DFT results

According to r2SCAN+rVV10, Ag<sub>2</sub>PaSe<sub>4</sub>Tl<sub>2</sub> (C2/m) has a computed band gap of 0.30 eV. At the r2SCAN+U level, CCoKO<sub>7</sub>P (P-1) shows a hull distance of 55 meV/atom and a ρ of 3.13 g/cm³. According to DFT (r2SCAN), Ba2CeYO6 (P21/c) has an orbital-resolved DOS at E<sub>F</sub> for Ba 5d (eV⁻¹ per Ba atom) of 0.034, an orbital-resolved DOS at E<sub>F</sub> for Ce 5d (eV⁻¹ per Ce atom) of 0.012, an orbital-resolved DOS at E<sub>F</sub> for Ce 4f (eV⁻¹ per Ce atom) of 0.36, an orbital-resolved DOS at E<sub>F</sub> for Y 4d (eV⁻¹ per Y atom) of 0.029 and an orbital-resolved DOS at E<sub>F</sub> for O 2p (eV⁻¹ per O atom) of 0.74. At the r2SCAN+rVV10 level, C<sub>22</sub>H<sub>16</sub>Cd<sub>3</sub>N<sub>30</sub>S<sub>6</sub> (P-1) shows a minimum C–H interatomic distance of 1.08 Å, a minimum C–N interatomic distance of 1.17 Å, a minimum C–S interatomic distance of 1.62 Å and a minimum Cd–N interatomic distance of 2.20 Å. According to r2SCAN+rVV10, Nb<sub>3</sub>Se<sub>2</sub>Te<sub>4</sub> (P3m1) has a formation energy of -0.67 eV/atom. At the hybrid DFT (HSE06) level, YbB2O4 (Pbcn) shows a computed smallest direct gap of 2.12 eV, a computed E<sub>g</sub> (with SOC) of 1.50 eV and a computed lowest direct bandgap including spin-orbit interaction of 1.50 eV. At the DFT (r2SCAN) level, Bi<sub>4</sub>Pd<sub>15</sub>Sb (P4/mmm) shows a Pd 4d orbital occupancy per atom of 9.3, a centroid of the occupied Pd 4d PDOS (E<sub>F</sub> = 0) of -2.96 eV, a Bi 6s orbital occupancy per atom of 1.7, a centroid of the occupied Bi 6s PDOS (E<sub>F</sub> = 0) of -11.53 eV, a Bi 6p orbital occupancy per atom of 3.0 and a centroid of the occupied Bi 6p PDOS (E<sub>F</sub> = 0) of -4.67 eV. When CaC6 (R-3m) is measured, the bulk modulus is 119 GPa (rhombohedral, 300 K, synchrotron x-ray diffraction in diamond-anvil cell). According to DFT (r2SCAN), CaC6 (R-3m) has a bulk modulus K of 170 GPa. At the r2SCAN+rVV10 level, 2Ha-tantalum diselenide shows a C<sub>11</sub> of 170 GPa, a C<sub>12</sub> of 52.0 GPa, a C<sub>13</sub> of 7.4 GPa, a C<sub>33</sub> of 48.5 GPa and a C<sub>44</sub> of 9.9 GPa. At the r2SCAN+rVV10 level, Ra3Mn2S6 (I4/mmm) shows a minimum Mn–S interatomic distance of 2.33 Å and a minimum Ra–S interatomic distance of 3.25 Å. At the DFT (r2SCAN) level, FeAu5 (P-62m) shows a Fe-site μ<sub>spin</sub> magnitude (incl. SOC) of 3.41 μB and a total spin moment M<sub>spin</sub> with spin–orbit coupling (SOC) of 3.48 μB per formula unit. According to DFT (r2SCAN), LaMnIrSi2 (I-4m2) has an orbital-resolved DOS at E<sub>F</sub> for La 5d (eV⁻¹ per La atom) of 0.37, an orbital-resolved DOS at E<sub>F</sub> for La 4f (eV⁻¹ per La atom) of 0.060, an orbital-resolved DOS at E<sub>F</sub> for Mn 3d (eV⁻¹ per Mn atom) of 0.43, an orbital-resolved DOS at E<sub>F</sub> for Ir 5d (eV⁻¹ per Ir atom) of 0.37 and an orbital-resolved DOS at E<sub>F</sub> for Si 3p (eV⁻¹ per Si atom) of 0.18. According to DFT (r2SCAN), CuPd<sub>6</sub>Ti (P4/mmm) has an ω<sub>p</sub> of 4.16 eV, a square root of the mean-square Fermi velocity of 3.56 ×10⁵ m/s, a product of resistivity and mean free path of 11.4 ×10⁻¹⁶ Ω m², a lowest Drude plasma frequency of 4.10 eV, a maximum plasma frequency of 4.18 eV and a resistivity scaling figure of merit ρλ for the best axis of 11.3 ×10⁻¹⁶ Ω m². According to DFT (r2SCAN), strontium copper tungstate (I4/m) has a formation energy of -2.51 eV/atom. According to DFT (r2SCAN), PPd<sub>5</sub>Y (P4/mmm) has an average Bader volume per Y atom of 13.0 Å3, an average Bader volume per Pd atom of 17.5 Å3 and an average Bader volume per P atom of 13.0 Å3. At the DFT (r2SCAN) level, BaTi4S8 (R-3m) shows an orbital-resolved DOS at E<sub>F</sub> for Ba 5d (eV⁻¹ per Ba atom) of 0.091, an orbital-resolved DOS at E<sub>F</sub> for Ti 3d (eV⁻¹ per Ti atom) of 1.20 and an orbital-resolved DOS at E<sub>F</sub> for S 3p (eV⁻¹ per S atom) of 0.10.